First-principles data

Q: What does HSE06@PBE give for LuHgAlC2 [P-4m2]?
A: The calculated lowest direct bandgap is 1.311 eV.

Q: What does r2SCAN give for Zn2Ge2AsP3 [C2] (at 1.5 GPa) (remark: doubtful)?
A: The electron band mass is 0.37 m_e.

Task: estimate the optB88-vdW result for Mo₃ReS₈ [Pmm2, no. 25] (+1% uniaxial strain along [100]).
Answer: calculated band gap Eg 0.00 eV

Q: What does LDA give for CdSnO₃ [C2/m, no. 12] (-0.8% biaxial strain in the (100) plane)?
A: The calculated lowest direct bandgap is 0.612 eV.
Measurements on unstrained CdSnO3 (Pnma) find a band gap of 3.0 eV (powder).